## CoNi3 (P63/mmc)
r²SCAN results
net magnetic moment μ: 1.02 μ_B/atom
experiment: CoNi3 (alloy, Fm-3m): saturation moment per atom = 0.9625 μB (magnetic induction)

## NbCo (P-6m2)
DFT-LDA results
net magnetic moment μ: 0.19 μ_B/atom

## Fe3Ni4Hg (Pmmm), +1.6% biaxial strain parallel to (001)
WC results
net magnetic moment μ: 1.28 μ_B/atom

## CoVO2F4 (P31)
r²SCAN results
net magnetic moment μ: 0.17 μ_B/atom

## CoBi2O6 (P1)
r²SCAN results
net magnetic moment μ: 0.17 μ_B/atom

## Sr2MgReO6 (Fm-3m)
GGA-PBE results
net magnetic moment μ: 0.10 μ_B/atom

## Ni2PbSnO7 (Ima2)
PBE+U results
net magnetic moment μ: 0.18 μ_B/atom

## CoPd (Cmmm), -1% axial strain in the [001] direction
GGA-PBEsol results
net magnetic moment μ: 1.08 μ_B/atom
experiment: unstrained CoPd (Fm-3m): saturation moment per atom = 1.16 μB (extrapolated to 0 K and infinite field, magnetic induction)

## MgFeClBr3, free-standing 2D crystal, uniaxial ΔL/L_0 = +4% along the in-plane direction orthogonal to a shortest lattice vector
GGA-PBEsol results
net magnetic moment μ: 0.67 μ_B/atom

## VCl2 (C2/m), under +4.5% shear between [010] and [001]
HSE results
net magnetic moment μ: 0.00 μ_B/atom

## double perovskite Ba2CuWO6
GGA-PBE results
remark: doubtful: the run may have ended in a false, metastable or unconverged electronic or spin state
net magnetic moment μ: 0.00 μ_B/atom

## Ni5CrO8 (R-3m)
PBE+U results
net magnetic moment μ: 0.71 μ_B/atom

## Ag2Ni3SbO8 (R-3m), at 12 GPa
TPSS results
net magnetic moment μ: 0.21 μ_B/atom

## FeNiB (Fmmm), -1% biaxial strain parallel to (010)
optB88-vdW results
net magnetic moment μ: 0.58 μ_B/atom

## Sr2RuFeO6 (P4/mmm), +0.75% axial strain in the [110] direction
revPBE+U results
remark: doubtful: the cell isn't fully relaxed
net magnetic moment μ: 0.48 μ_B/atom

## IrCo2 (P-3m1), biaxially strained by +1.6% in the (0001) plane, cell otherwise fixed
DFT-LDA results
net magnetic moment μ: 1.03 μ_B/atom